Calculated properties

* ordered Mg0.5Zn0.5S (Pmc2_1): DSH theoretical direct gap Eg,dir 4.618 eV
* Ag1 Se4 Sr2 Y1 (P2/m): DD-PBE0 theoretical direct gap Eg,dir 2.342 eV
* zinc silicon nitride (R-3m), pressure: 4 GPa: HSE06@PBE theoretical direct gap Eg,dir 4.388 eV
* Cu1 Ga4 In1 Se8 (P-42m): r2SCAN theoretical direct gap Eg,dir 0.785 eV
* Ga1 In3 S3 Se1 (Pm), -3% equibiaxial strain in (001): HSE06 theoretical direct gap Eg,dir 2.549 eV, elastic strain energy 6.507 meV/atom, average in-plane stress (tensile positive) -1.428 GPa
* Br1 Ge1 Sr1 (R-3m): HSE06 theoretical direct gap Eg,dir 0.209 eV
* As1 Be2 Ca1 P1 (I4mm): HSE06 theoretical direct gap Eg,dir 1.391 eV
* Hf2 Pt1 S10 Sn2 (P-3m1): r²SCAN+rVV10 theoretical direct gap Eg,dir 1.659 eV
* magnesium boron nitride (P4/mmm): r²SCANh theoretical direct gap Eg,dir 1.498 eV
* Al2B3N5 (Imm2): HSE06 theoretical direct gap Eg,dir 4.646 eV
* Ga2 Hg1 S2 Se2 (C2), strained +3% in shear between [100] and [010]: HSE06 theoretical direct gap Eg,dir 2.139 eV
* BaCF (C2/m), +2.4% biaxial strain in the (001) plane, other dimensions held: PBEsol theoretical direct gap Eg,dir 3.480 eV
* Hf2 O8 Ti1 Zr1 (Immm): GW (G0W0 from PBE) theoretical direct gap Eg,dir 4.492 eV
* Ag2 Ba1 Ge1 S1 Se3 (P1), under uniaxial strain of -2% in the [100] direction: HSE06 theoretical direct gap Eg,dir 1.421 eV, elastic strain energy 1.414 meV/atom, uniaxial tensile stress (negative in compression) -0.846 GPa
* K1 Sc1 Se2 (P-3m1): QSGW theoretical direct gap Eg,dir 3.721 eV
* BaZnOTe (P63mc): evGW0@r²SCAN theoretical direct gap Eg,dir 3.491 eV
* caesium sulfide (Fm-3m): rSCAN theoretical direct gap Eg,dir 2.830 eV
* Lu2 Mg1 O4 (Cmce), in the unit cell of MgLa2O4: DD-PBE0 theoretical direct gap Eg,dir 5.141 eV
* BaSiSe3 (C2/m): r2SCAN theoretical direct gap Eg,dir 2.753 eV
* Ba1 F1 La1 S2 (P4/nmm), +1% biaxial (100) strain at constant perpendicular cell length: revPBE0 theoretical direct gap Eg,dir 2.218 eV, elastic strain energy 1.924 meV/atom, average in-plane stress (tensile positive) 1.135 GPa
* wurtzite GaP (P63mc): HSE06 theoretical direct gap Eg,dir 2.211 eV [measured: GaP (P63mc): band gap = 2.19 eV (nanostructure, film, 10 K, photoluminescence excitation)]
* Cd3SSe2 (P3m1): M06-2X theoretical direct gap Eg,dir 3.997 eV
* ferroelectric LiTaO3 (R3c), +1.6% biaxial strain in the (10-10) plane, other dimensions held: r2SCAN theoretical direct gap Eg,dir 4.250 eV [measured: unstrained LiTaO3 (R3c): smallest direct gap = 4.9 eV (298 K)]
* luzonite Cu3AsS4, under uniaxial strain of +1% in the [100] direction: HSE03 (remark: doubtful) theoretical direct gap Eg,dir 1.004 eV [measured: unstrained Cu3AsS4 (I-42m): band gap = 1.2 eV]